Computed values

Sr2ZrSnO6 (Amm2) was studied in HSE06@PBE, where its calculated direct gap E_g,dir equals 5.552 eV.
Within DFT-PBE, Si3Ge (P-4m2, no. 115) is found to have a cell volume per atom of 21.1 Å³/atom.
Within DFT-PBE, NbTiO4 (Pmn21) is found to have a calculated band-gap energy of 0.00 eV.
Within DFT-HSE06, magnesium germanium nitride (MgGeN2) (R3m, no. 160) is found to have a calculated direct gap E_g,dir of 1.361 eV. In the lab, MgGeN2 (Pna21) shows a band gap of 4.28 eV (film, optical transmittance).
TiO2 (P42/mnm) (on the lattice of VO2) was studied in DFT (LDA), where its calculated direct gap E_g,dir equals 1.841 eV. Measurements on unstrained TiO2 (rutile, P42/mnm) find a smallest direct gap of 3.2 eV.
HfNb7C2N6 (Pmm2) (at 15 GPa) was studied in DFT-PBE, where its DOS within ~0.4 eV of E_F equals 0.416 states/eV per atom.
ScVC2 (R-3m) (-1.2% biaxial strain in the (10-10) plane) was studied in DFT-PBE, where its cell volume per atom equals 10.3 Å³/atom.
Sr2Ti2Sb2OF2 (I4/mmm, no. 139) (+1.5% isotropic strain within the (001) plane) was studied in PET-OMat-S (machine-learned potential), where its strain energy equals 4.359 meV atom⁻¹ and its average in-plane normal stress (+ tensile, − compressive) equals 2.192 GPa.
PbPSe3 (P21/c, no. 14) (lattice parameters set to SnPSe3 values) was studied in DFT-PBE, where its ⟨d_NN⟩ equals 2.398 angstrom and its average Pb-site bond length (5 nearest neighbors) equals 3.184 angstrom.
Within DFT-r2SCAN, Fe3SO6 (R3, no. 146) is found to have a formation energy from the elements of -1.24 eV per atom.
Within DFT-PBE, PdCo3 (R-3m, no. 166) (-0.75% isotropic strain within the (0001) plane) is found to have a strain along the (0001) plane normal of 0.519 %.
Within MACE-MPA-0 (machine-learned potential), WGeSi (C2/m) is found to have a cell volume per atom of 14.3 Å³/atom.